Simulation summary

compound & symmetry & system & functional & remark & result & observed \\
\hline
MoReS$_4$ & P$\bar{6}$m2, no. 187 & in the MoReSe$_4$ lattice & rev-vdW-DF2 & - & average DOS within approximately ±0.2 eV of the Fermi level 0.475 states/eV per atom & - \\
Mn$_2$CoNi & P4/mmm, no. 123 & - & r2SCAN & - & average DOS within approximately ±0.2 eV of the Fermi level 0.527 states/eV per atom; average v$_F$ 2.816 10⁵ m/s; largest atomic spin magnetic moment 3.476 μB & - \\
MoNiSi & F$\bar{4}$3m, no. 216 & - & PBE & - & average DOS within approximately ±0.2 eV of the Fermi level 0.980 states/eV per atom; average v$_F$ 2.103 10⁵ m/s; spin polarisation in the vicinity of the Fermi level 21.81 %; largest atomic spin magnetic moment 0.851 μB & - \\
InGa$_4$P$_2$Bi$_3$ & R3m, no. 160 & - & r2SCAN+rVV10 & - & average DOS within approximately ±0.2 eV of the Fermi level 0.082 states/eV per atom & - \\
Ni$_3$Au$_3$Sn$_2$ & Amm2, no. 38 & in the Ni$_3$Cu$_3$Sn$_2$ lattice & vdW-DF-cx & - & average DOS within approximately ±0.2 eV of the Fermi level 0.496 states/eV per atom & - \\
ZrSi2 & Fddd & +3% biaxial strain in the (001) plane & PBE & - & average DOS within approximately ±0.2 eV of the Fermi level 0.344 states/eV per atom & - \\
fcc cobalt & - & - & WC & - & average DOS within approximately ±0.2 eV of the Fermi level 1.141 states/eV per atom; average v$_F$ 3.742 10⁵ m/s; spin polarisation in the vicinity of the Fermi level -72.46 %; largest atomic spin magnetic moment 1.631 μB & Co (cubic close-packed (fcc), nanocrystalline, Fm-3m): ordered moment 1.8 μB (film, 21.6 nm, for Co, 300 K, SQUID magnetometry) \\
Cr$_3$Ge & Pm$\bar{3}$n, no. 223 & -3% [110] uniaxial strain & PW91 & - & average DOS within approximately ±0.2 eV of the Fermi level 0.735 states/eV per atom & - \\
VWSSe$_3$ & P3m1, no. 156 & - & PBEsol & - & average DOS within approximately ±0.2 eV of the Fermi level 0.354 states/eV per atom; spin polarisation in the vicinity of the Fermi level -40.73 %; largest atomic spin magnetic moment 0.685 μB & - \\
La2MnFeO6 & R-3 & - & PBEsol & not the ground state & average DOS within approximately ±0.2 eV of the Fermi level 0.315 states/eV per atom; spin polarisation in the vicinity of the Fermi level -99.86 %; largest atomic spin magnetic moment 3.578 μB & - \\
fcc silver & - & - & rSCAN & - & average DOS within approximately ±0.2 eV of the Fermi level 0.251 states/eV per atom; average v$_F$ 14.89 10⁵ m/s & - \\
vanadium pentoxide & I4/mmm, no. 139 & - & PBE & - & average DOS within approximately ±0.2 eV of the Fermi level 0.303 states/eV per atom & - \\
Ir$_2$NiSi$_6$ & I4/mmm, no. 139 & - & PBEsol & - & average DOS within approximately ±0.2 eV of the Fermi level 0.267 states/eV per atom; VRH shear modulus G 39.69 GPa; Young's modulus (Voigt–Reuss–Hill average) 111.1 GPa; elastic stiffness constant C$_{11}$ 236.9 GPa; elastic stiffness constant C$_{12}$ 135.7 GPa; elastic stiffness constant C$_{13}$ 173.6 GPa & - \\
vanadium diselenide & P$\bar{3}$m1, no. 164 & - & LDA & not the ground state & average DOS within approximately ±0.2 eV of the Fermi level 0.710 states/eV per atom; average v$_F$ 3.342 10⁵ m/s; spin polarisation in the vicinity of the Fermi level 0.87 %; VRH shear modulus G 34.04 GPa; Young's modulus (Voigt–Reuss–Hill average) 83.14 GPa; elastic stiffness constant C$_{11}$ 168.3 GPa & - \\
Ta$_2$AsP & Imm2, no. 44 & biaxially strained by -2% in the (001) plane & PBE & - & average DOS within approximately ±0.2 eV of the Fermi level 0.135 states/eV per atom; total energy per atom referenced to zero strain 15.19 meV atom⁻¹; average in-plane stress (tensile positive) -7.285 GPa & - \\
MnPtNi$_6$ & P4/mmm, no. 123 & - & PBEsol & - & average DOS within approximately ±0.2 eV of the Fermi level 1.540 states/eV per atom; spin polarisation in the vicinity of the Fermi level -35.14 %; largest atomic spin magnetic moment 3.094 μB & - \\